First-principles data

crystal; space group; system; theory; volume [Å³ per atom]; measured
RbRuO3; P-6m2; no spin; DFT (r2SCAN); 16.1; -
monoclinic CuNiTe2O8; P21/c; -; DFT (r2SCAN); 11.0; -
orthorhombic Li7SbTe2; Cmcm; -; r²SCAN+rVV10; 20.6; -
rhombohedral LaSc(BO3)2; R-3c; -; DFT (r2SCAN); 11.8; -
Re3P; I-42m; -; DFT (PBE); 14.2; -
tetragonal Tl2PbSnS4; I-42m; -; r²SCAN+rVV10; 26.6; -
orthorhombic Ba5PtTlGe; Fmmm; -; DFT (PBE); 39.8; -
tetragonal K4Li2Cd2S5; I-4m2; -; r²SCAN+rVV10; 23.7; -
FeAl3O6; R3; -; hybrid DFT (HSE06); 8.9; -
orthorhombic CsLaCdTe3; Cmcm; -; r²SCAN+rVV10; 39.3; volume = 39.28 Å³/atom (293 K, diffraction)
tetragonal Ru2TiSb; I4/mmm; -; r²SCAN+rVV10; 15.3; -
LuAu3Cl6; R-3; -; DFT (r2SCAN); 26.3; -
orthorhombic Ra2ZnBi2; Ibam; -; r²SCAN+rVV10; 39.8; -
trigonal Ba3MgTa2O9; P-3m1; -; DFT (PBE); 14.0; volume = 13.65 Å³/atom (diffraction)
orthorhombic MnRhIr; Imm2; -; DFT (r2SCAN); 13.8; -
monoclinic CsBaAsP6; P21/m; -; r²SCAN+rVV10; 31.0; -
trigonal PtIBr; P3m1; -; r²SCAN+D4; 31.5; -
trigonal Ge2As2Te5; P-3m1; -; r²SCAN+rVV10; 27.7; -
La3B2N4; Immm; -; DFT (r2SCAN); 14.2; -
CuNi2TeO6; C2/m; -; DFT (r2SCAN); 11.4; -
monoclinic AgAl3Te5; Cc; -; DFT (r2SCAN); 31.6; -
triclinic SbAsF8; P1; -; r²SCAN+D4; 16.0; SbAsF8 (P21/m): volume = 15.48 Å³/atom (diffraction)
Zn2NCl; Pna21; -; DFT (r2SCAN); 16.9; -
triclinic K6U2Mo4O21; P-1; -; r²SCAN+rVV10; 17.6; volume = 18.02 Å³/atom (diffraction)
orthorhombic Tl2CdSnS4; Pmma; -; DFT (r2SCAN); 24.2; -
Li6Sc3Si5; Immm; -; DFT (PBE); 16.1; -
orthorhombic Cu3Mn3O8; Imm2; -; r²SCAN+U; 10.4; -
monoclinic Li2AgBiO4; P2/m; -; DFT (r2SCAN); 13.2; -
tetragonal Pd5SbP; P4/mmm; -; DFT (r2SCAN); 15.8; -
monoclinic Ca(HSO4)2·H2O; C2/c; -; r²SCAN+rVV10; 11.8; -
cubic FrTlSnBr6; F-43m; -; HSEsol; 33.8; -
orthorhombic MnCo3P2; Pmn21; -; DFT (PBE); 11.0; -